* Hg3ZnS2Te2 (space group Pmm2): PET-OMat-S+D3(BJ) (machine-learned potential) volume 29 Å³ per atom
* TaTiW2 (space group P2/m): r2SCAN volume 16 Å³ per atom
* In2Al2PSb2As (space group C2): r2SCAN volume 28 Å³ per atom
* Au2InGaTe4 (space group I-4), under 8 GPa pressure: r²SCAN+SOC volume 28 Å³ per atom
* Ti2CoGa3 (space group P4/mmm): r²SCAN+rVV10 volume 14 Å³ per atom
* gold(III) bromide (space group P-1), under 4.5 GPa pressure: HSE06+D3 volume 26 Å³ per atom [experiment: AuBr3 (P21/c) at ambient pressure: volume 30.66 Å³/atom (diffraction)]
* Mg2Y (space group P6/mmm): LDA volume 24 Å³ per atom [experiment: Mg2Y (P63/mmc): volume 25.47 Å³/atom (diffraction)]
* Pt4AgTiCu4 (space group Pmmm), under 20 GPa pressure: r2SCAN volume 13 Å³ per atom
* SrBi2O4 (space group C2/m), -1% uniaxial strain parallel to [001]: HSE06+D3(BJ) volume 17 Å³ per atom
* LiAgPb2I6 (space group R3), under 6 GPa pressure: PET-OMat-S (machine-learned potential) volume 32 Å³ per atom
* SiSn (space group P-6m2), under 2 GPa pressure: PET-OMAD-S (machine-learned potential) volume 26 Å³ per atom
* AgCuZnSiSe4 (space group I-4): PET-OMat-S (machine-learned potential) volume 23 Å³ per atom
* Na2Mg2AsSb (space group P4mm): LDA volume 24 Å³ per atom
* MoIrPt8 (space group P4/m): r2SCAN volume 15 Å³ per atom
* Ag2AuSF2 (space group C2/c): PBEsol volume 16 Å³ per atom
* Y2ZrN3 (space group P-3m1), under 4 GPa pressure: HSE06 volume 13 Å³ per atom
* WOF3 (space group Cmcm), biaxial ε_∥ = +2.4%, (100) plane: r²SCAN+rVV10 volume 13 Å³ per atom
* Sr3Ag2Mg2P4 (space group P-3m1), biaxial ε_∥ = +1%, (10-10) plane: CAM-B3LYP volume 24 Å³ per atom
* distrontium cuprate (space group Immm), biaxial ε_∥ = +2.4%, (001) plane: r2SCAN volume 15 Å³ per atom [experiment: unstrained Sr2CuO3 (Immm): volume 14.54 Å³/atom (diffraction)]
* Cs2Al2As2S (space group C2/m), under 2 GPa pressure: r2SCAN volume 28 Å³ per atom
* MgGa2Se2Te2 (space group C2): MACE-MPA-0 (machine-learned potential) volume 30 Å³ per atom
* selenium monosulfide (space group P1), biaxial ε_∥ = +1.5%, (010) plane: r²SCAN+D3(BJ) (remark: doubtful: it relaxed to a cell whose proportions differ from the given one's by over 8%) volume 26 Å³ per atom
* W4Nb3Mo (space group Cm), biaxial ε_∥ = -0.75%, (001) plane: r2SCAN volume 16 Å³ per atom
* Ge9C (space group R3m), -0.8% uniaxial strain along [0001]: GFN1-xTB (tight binding) volume 22 Å³ per atom
* CuZn3 (space group I4/mmm): r2SCAN volume 13 Å³ per atom
* MgIn2SnN4 (space group I-42m): PET-OMat-S (machine-learned potential) volume 15 Å³ per atom
* Bi2S2Se (space group Pnnm): PET-OMat-S (machine-learned potential) volume 31 Å³ per atom
* InAl3P4 (space group Amm2), at 3 GPa: GFN1-xTB (tight binding) volume 22 Å³ per atom
* Sc6Sn2SiTe3 (space group C2/m), under 2 GPa pressure: PET-OMAD-S (machine-learned potential) volume 23 Å³ per atom
* PbBiO2F (space group P21/m), +0.75% uniaxial strain along [001]: PBEsol volume 18 Å³ per atom
* SnSiGe2 (space group Pmm2), under 3 GPa pressure: PET-OMat-S (machine-learned potential) volume 25 Å³ per atom
* Ag2CdSiSeTe3 (space group Cm), biaxial ε_∥ = -1.2%, (100) plane: PBEsol volume 29 Å³ per atom